Simulation summary

Calculations on TlTi6O4N4 [P21/m] with r2SCAN meta-GGA yield a ρ of 5.69 g/cm^3, a signed distance to the hull of all other phases (positive above) of 68 meV per atom, an energy of cohesion of 6.35 eV/atom and a DOS(EF) of 0.44 per eV per atom.

With r²SCAN+rVV10, we obtain for Ag2CsS3SeV [Pna21, No. 33] a modulus of elasticity in shear of 9 GPa and a Young's modulus E of 23 GPa.

With r2SCAN meta-GGA, we obtain for BiPt2Te3 [P-3m1] a net magnetization of 0.00 Bohr magnetons per atom.

With r2SCAN meta-GGA, we obtain for CdCu2O4Zr [P2/c, No. 13] a net magnetization of 0.00 Bohr magnetons per atom.

With r2SCAN meta-GGA, we obtain for BaGa4Ir [Pmma, No. 51] a modulus of elasticity in shear of 33 GPa and a Young's modulus E of 83 GPa.

With r²SCAN+rVV10, we obtain for an interstitial silver atom in Mg2Se4Sn [Cmmm, No. 65] a change in total magnetic moment of the cell on adding one Ag atom of 0.00 μB.

Calculations on antiperovskite Mn3NiN [Pm-3m] with r2SCAN meta-GGA yield a cell volume per atom of 11.7 A^3/atom. Experimentally, Mn3NiN (Pm-3m) has a volume of 11.74 Å³/atom (diffraction).

Calculations on ordered BaHf0.25Ti0.75O3 [I4mm, No. 107] with HSE06 hybrid DFT yield a theoretical SOC-corrected band gap of 3.60 eV.

Calculations on Ge6In14PdS28 [P-1, No. 2] with r²SCANh yield a cell volume per atom of 22.8 A^3/atom.

With r²SCAN+rVV10, we obtain for ordered Hg0.5Zn0.5BeTe2 [I-4, No. 82] a formation energy per atom of -0.39 eV/atom.

With r²SCAN+rVV10, we obtain for Sc4SbTe3 [I4/mmm] a B0 of 70 GPa.

Calculations on Al3Ba4FN2O17SiSr4Y4 [Cm, No. 8] with r2SCAN meta-GGA yield a ρ of 5.50 g/cm^3, a signed distance to the hull of all other phases (positive above) of 60 meV per atom and an energy of cohesion of 6.11 eV/atom.

Calculations on a (22-1)-oriented N8Na8SrW2Zn surface [C2, No. 5] with r2SCAN meta-GGA (remark: perhaps lowered by a distortion) yield a surface energy σ of 0.78 J/m^2.

Calculations on caesium graphite [Fddd, No. 70] with r2SCAN meta-GGA yield a formation energy per atom of -0.08 eV/atom. When CsC8 (phase not stated) is measured, the formation enthalpy is -84.5 kJ/mol (from graphite and excess metal).

Calculations on the (10-12) surface of MnCoSb2 [P-3m1] (slab: large) with learned potential, on a structure that it relaxed and DFT didn't yield a ΔE_H* (MLFF energy and relaxation, not DFT-relaxed) of 0.01 eV, a ΔE_S* (MLFF energy and relaxation, not DFT-relaxed) of -1.06 eV and a MLIP-predicted adsorption energy difference (H minus S) at the MLIP-optimized geometry without DFT reoptimization of 1.08 eV.

With r²SCAN+rVV10, we obtain for CCaN6OThY6 [P4/mmm, No. 123] a net magnetization of 0.00 Bohr magnetons per atom.

Calculations on a (011)-oriented beta-copper divanadate surface [C2/c, No. 15] with r²SCAN+U+rVV10 yield an E_vac − E_VBM of 8.17 eV.

With r²SCAN+rVV10, averaged at 300 K, we obtain for gallium(III) arsenate [P2/c, No. 13] a mean hole effective mass mh* of 8.21 mₑ.

Calculations on GaScZr2 [P4/mmm, No. 123] with r2SCAN meta-GGA yield a modulus of elasticity in shear of 43 GPa and a Young's modulus E of 110 GPa.

With r2SCAN meta-GGA, we obtain for LiNb6O12 [P1] a cell volume per atom of 11.3 A^3/atom.

With DFT (PBEsol), we obtain for BiCsO6RaTe [R-3m, No. 166] a static permittivity εs in the screened Coulomb potential of a point charge of 37.6.

Calculations on Cu3S3Sb [P21/c, No. 14] with HSE06 hybrid DFT yield a theoretical bandgap energy of 1.76 eV. Experimentally, Cu3S3Sb (phase not stated) has a band gap of 1.83 eV (approximate value).

With r²SCANh, we obtain for MoO3 [P63/m] a net magnetization of 0.00 Bohr magnetons per atom.

With r2SCAN meta-GGA, we obtain for Ni6IrCu [Cmmm] a net magnetization of 0.57 Bohr magnetons per atom.

Calculations on lithium bismuthate [C2/m, No. 12] with the study of doping limits (r²SCAN, against HSE06's band edges) yield a p-type Fermi level limit above Ev of 1.89 eV and a depth of the n-type pinning level below the bottom of the conduction band of -1.07 eV.

Calculations on a (0001)-oriented LaNaTe2 surface [R-3m, No. 166] with r²SCAN+rVV10 (remark: about 1.2 eV more on a face of like energy) yield an E_vac − E_VBM (semilocal DFT) of 3.88 eV and an electron affinity at the semilocal level of 2.12 eV.

Calculations on Ba3Ge4Te [Pnma, No. 62] with r²SCAN+rVV10 yield a B0 of 30 GPa.

With r²SCAN+rVV10, we obtain for a (101)-oriented Ga3InSe5 surface [C2, No. 5] (remark: may be polar) a surface energy σ of 0.53 J/m^2.

Calculations on HfNb4SbSi2 [C2/m, No. 12] with r2SCAN meta-GGA yield a net magnetization of 0.00 Bohr magnetons per atom.

With r²SCAN+U, we obtain for Sr2TaMoO6 [I4/m] a ρ of 6.93 g/cm^3 and a signed distance to the hull of all other phases (positive above) of -55 meV per atom.

With r2SCAN meta-GGA, we obtain for a (110)-oriented N3TaZr2 surface [I4/mmm, No. 139] a surface energy σ of 1.39 J/m^2.

Calculations on In5LiSe8 [F-43m, No. 216] with the Wannier-Mott model (on r²SCAN's masses and permittivity) (remark: by the Wannier-Mott model) yield a theoretical excitonic binding energy entering the optical bandgap of 0.01 eV.